r2SCAN run on irarsite (IrAsS) (P213) finished: theoretical bandgap = 1.9 eV
rev-vdW-DF2 run on Rb2NaMnH6 (P-3m1), (11-20) surface, 5.9 Å film (remark: doubtful: the gap is so narrow that the bands may be crossed or inverted) finished: theoretical bandgap = 0.0 eV
HSE06 run on SrMgSn (Pnma), (100)-oriented surface, 4.0 Å thick layer finished: theoretical bandgap = 0.0 eV
HSE06 run on Mg6Ir2Rh, (0001) film, about 8 Å thick (on the ordered crystal's own axes) finished: theoretical bandgap = 0.0 eV
LDA run on Sc5In2Al (I4/mmm) finished: theoretical bandgap = 0.0 eV
HSE06 run on CuNbO3 (P-1), (010)-oriented surface, 13.5 Å thick layer finished: theoretical bandgap = 2.3 eV; vs observed: bulk CuNbO3 (phase not stated): band gap 2.0 eV (approximate)
PBEsol run on Ti2Pt3Cu3 (R32), (10-10) surface, 6.1 Å film finished: theoretical bandgap = 0.0 eV
HSEsol run on Y2AsSb (P63/mmc), (11-20) surface, 8.3 Å film finished: theoretical bandgap = 0.3 eV
HSE06 run on Nb2WRuO8 (Cmmm) finished: theoretical bandgap = 0.0 eV
HSE03 run on La2AsTe (P4/mmm), (110) surface, 9.4 Å film finished: theoretical bandgap = 0.0 eV
r2SCAN run on WMoTe4 (Cmm2), sheet, 1 layer finished: theoretical bandgap = 1.2 eV
BEEF-vdW run on Pt3TeS2Se3 (Cm) finished: theoretical bandgap = 0.0 eV
r2SCAN run on LaY3In2, slab cut parallel to the (110) plane, thickness ≈ 9 Å, indexed as {10-10} in the underlying hexagonal cell finished: theoretical bandgap = 0.0 eV
HSE03 run on HfNiGe (F-43m) finished: theoretical bandgap = 0.6 eV
PBEsol run on ScCoGe (P-62m), (10-10)-oriented surface, 22.0 Å thick layer finished: theoretical bandgap = 0.0 eV
BEEF-vdW run on Cr4Ru, slab cut parallel to the (100) plane, thickness ≈ 10 Å, indexed as {210} in the underlying cubic cell finished: theoretical bandgap = 0.0 eV
HSE06 run on BaCaPt3Cu (R3m) finished: theoretical bandgap = 0.0 eV
r2SCAN+D3(BJ) run on CaRhSiN (P4/nmm) finished: theoretical bandgap = 0.0 eV
LDA run on vacancy-ordered double perovskite Cs2TeCl6 (Fm-3m), (111)-oriented surface, 6.0 Å thick layer finished: theoretical bandgap = 2.7 eV; vs observed: bulk Cs2TeCl6 (Fm-3m): optical gap 3.15 eV (powder, 300 K, UV-vis absorption)
PBEsol run on CdVO3 (Pnma), (100)-oriented surface, 21.4 Å thick layer finished: theoretical bandgap = 0.0 eV
r2SCAN+rVV10 run on CoNi2Te2 (Ibam) finished: theoretical bandgap = 0.0 eV
PBE0-1/3 run on Au2MgSiS3Se (Cm) finished: theoretical bandgap = 3.2 eV
HSE06 run on CoPt2Pd (R-3m), (11-20) surface, 8.1 Å film finished: theoretical bandgap = 0.0 eV
optPBE-vdW run on Sr2IrPtSi2 (P-4m2) finished: theoretical bandgap = 0.0 eV
HSE06 run on Fe2CoNi3 (Cmmm), (010)-oriented surface, 20.9 Å thick layer finished: theoretical bandgap = 0.0 eV
HSE06 run on Y2Pt2Sn (P4/mbm), (100)-oriented surface, 3.8 Å thick layer finished: theoretical bandgap = 0.0 eV
PBEsol run on Tl2CO3 (C2/m) finished: theoretical bandgap = 2.8 eV
r2SCAN run on LuSn2 (Cmcm), (001)-oriented surface, 6.4 Å thick layer finished: theoretical bandgap = 0.0 eV
HSEsol run on CoPSe (Pbca) finished: theoretical bandgap = 1.4 eV
r2SCAN+D3(BJ)-ATM run on Zn2SnSiN4 (Pmn21), (110) surface, 8.4 Å film finished: theoretical bandgap = 0.8 eV
HSE06 run on Y2RuNi (Fm-3m) finished: theoretical bandgap = 0.0 eV
HSE06 run on Pt5NiGeSi2 (Amm2), (010)-oriented surface, 17.3 Å thick layer finished: theoretical bandgap = 0.0 eV